{"compound": "In4Te2SeS", "space_group": "Cm", "system": "sheet, 1 layer", "method": "rev-vdW-DF2", "remark": "doubtful", "ionization energy [eV]": 5.39}
{"compound": "Al3P2As", "space_group": "I-4m2", "system": "(100) surface, 9.9 Å film", "method": "HSE06@PBE", "ionization energy [eV]": 5.97}
{"compound": "chalcopyrite copper indium diselenide", "system": "(110) facet, 6.2 Å film", "method": "PBEsol", "ionization energy [eV]": 5.22, "expt.": "CuInSe2 (I-42d): ionisation energy = 5.65 eV (single crystal, (011) face, photoelectron spectroscopy)"}
{"compound": "rhombohedral SbGaSe2Te", "space_group": "R3m", "system": "2D form, 1 layer", "method": "PBE+D3(BJ)", "remark": "doubtful", "ionization energy [eV]": 4.41}
{"compound": "theta-alumina", "space_group": "C2/m", "system": "(100) facet, 22.7 Å film", "method": "LDA", "ionization energy [eV]": 7.03}
{"compound": "monoclinic Te8Se", "space_group": "C2", "system": "(100) facet, 14.8 Å film", "method": "PBEsol", "ionization energy [eV]": 4.75}
{"compound": "AlN", "space_group": "F-43m", "system": "(110) surface, 9.3 Å film", "method": "LAK", "ionization energy [eV]": 5.86, "expt.": "AlN (P63mc): ionisation energy = 9.5 eV (air-exposed epitaxial film, unchanged after sputter and anneal, synchrotron ARUPS)"}
{"compound": "PbSe", "space_group": "Cmcm", "system": "sheet, 3 layers", "method": "r2SCAN+rVV10", "ionization energy [eV]": 4.57}